Simulation summary

In2GeSiO7 (space group Cm), +3.6% biaxial (001) strain at constant perpendicular cell length | GGA-PBEsol (remark: doubtful) | hole effective mass (harmonic mean over directions): 1.528 m_0
TaAl (space group P4/mmm) | SevenNet-0 (machine-learned potential) | C44: 73.13 GPa | Poisson's ratio (Voigt–Reuss–Hill average): 0.410 | longitudinal wave speed cL in a polycrystal: 4.725 km s⁻¹ | transverse acoustic velocity vT in polycrystalline form: 1.841 km s⁻¹ | Debye characteristic temperature from elastic data: 243.2 K
CrPC (space group R-3m), at 1 GPa | rev-vdW-DF2 | volumetric strain: -1.236 %
GeSi2N4 (space group Pm), [100] axis strained uniaxially by -1.6% | GFN1-xTB (tight binding) | strain energy Es: 1.403 meV per atom | σ_uniaxial (tensile > 0): -2.342 GPa
CeAu4Si2 (space group Cmmm), -3% (100) biaxial strain | GGA-PBE | lattice parameter a: 4.521 Å | b-axis length: 13.55 Å | lattice constant c: 4.239 Å | ρ: 12.59 g/cm³ | average nearest-neighbour interatomic distance: 2.539 Å | shortest Si nearest-neighbour distance: 2.305 Å
InS (space group I4/mcm) | GGA-PBE (remark: doubtful: it includes the strain energy of another functional's geometry) | E_f: -0.4 eV/atom [experiment: InS (Pnnm): formation enthalpy = -138.1 kJ/mol, or -0.7157 eV/atom (298.15 K)]
1T-HfSe2 | PBE+D3(BJ) | ρ: 7.667 g/cm³ | average nearest-neighbour interatomic distance: 2.670 Å | lattice parameter a: 3.719 Å | lattice constant c: 6.084 Å | average nearest-neighbor distance at the 6-coordinate Hf site: 2.670 Å [experiment: density = 7.46 g/cm³, a = 3.75, c = 6.16 Å (X-ray diffraction)]
cubic perovskite CsHgF3, -1.2% (001) biaxial strain | PET-OMat-S (machine-learned potential) | atomic volume: 20 Å³/atom [experiment: unstrained CsHgF3 (Pm-3m): volume = 19.09 Å³/atom (diffraction)]
CaPbTi2O6 (space group Pmm2) | GGA-PBE | E_f: -2.7 eV/atom
WCu5 (space group P6322), +5.4% shear strain between [1-100] and [11-20] | r²SCAN | density of states N(E) averaged over approximately EF ± 0.4 eV: 0.615 states/eV per atom | strain energy Es: 6.601 meV per atom | shear stress: 3.071 GPa
MgLuIn3Ga3 (space group P-4m2) | GGA-PBE (remark: doubtful: it includes the strain energy of another functional's geometry) | E_f: -0.1 eV/atom
CaCd2Zn3O6 (space group P3m1) | PET-OMat-S (machine-learned potential) | C11: 132.4 GPa | C12: 75.08 GPa | C13: 75.45 GPa | C33: 167.2 GPa | C44: -32.42 GPa
Sc2AlGaO6 (space group R3), +2.4% biaxial (0001) strain at constant perpendicular cell length | GGA-PBEsol | average nearest-neighbour interatomic distance: 1.970 Å | shortest Ga nearest-neighbour distance: 1.965 Å | maximum distance from Ga to its first-shell neighbors: 2.141 Å
Ge2Sb2SeTe4 (space group Cm) | GGA-PBEsol | E_f: -0.1 eV/atom
Ga5B2N7 (space group R3m) | r²SCAN | effective mass of electrons: 0.26 m_0
Pb2ZrSnO6 (space group Amm2), +1% biaxial strain in the (001) plane | HSE06@PBE | calculated direct band gap: 3.374 eV
Ge2SbAuTe5 (space group P3m1), -1% (0001) biaxial strain | rev-vdW-DF2 | εzz (z normal to the (0001) plane): 1.419 %
beta-PbO2 (space group P4_2/mnm), [001] axis strained uniaxially by -3% | PW91 | lowest optical phonon frequency at Γ (imaginary shown as negative): -102.0 1/cm
TlCaCl3 (space group Pm-3m), in the CsCaCl3 lattice | DFT-LDA | B0: 29 GPa
CuAu-ordered GaAlN2 (space group P-4m2), +3% uniaxial strain along [001], other dimensions held | GGA-PBE (remark: without LO-TO splitting) | ω_max(Γ): 653 1/cm
SrTiO3 (space group Amm2), [100] axis strained uniaxially by -0.8% | DFT-LDA | directionally averaged long-wavelength refractive index: 2.482 [experiment: unstrained SrTiO3 (Pm-3m): refractive index = 2.49]
Hf4SSe7 (space group P3m1), +2% biaxial (0001) strain at constant perpendicular cell length | DFT-LDA | calculated direct band gap: 1.001 eV
CuCr2S2Te2 (space group Cm), -2.25% (100) biaxial strain | r²SCAN | magnetic moment: 0.8 μ_B/atom
TaNb3Co8 (space group P-4m2), -2% (001) biaxial strain | GGA-PBE | atomic volume: 12 Å³/atom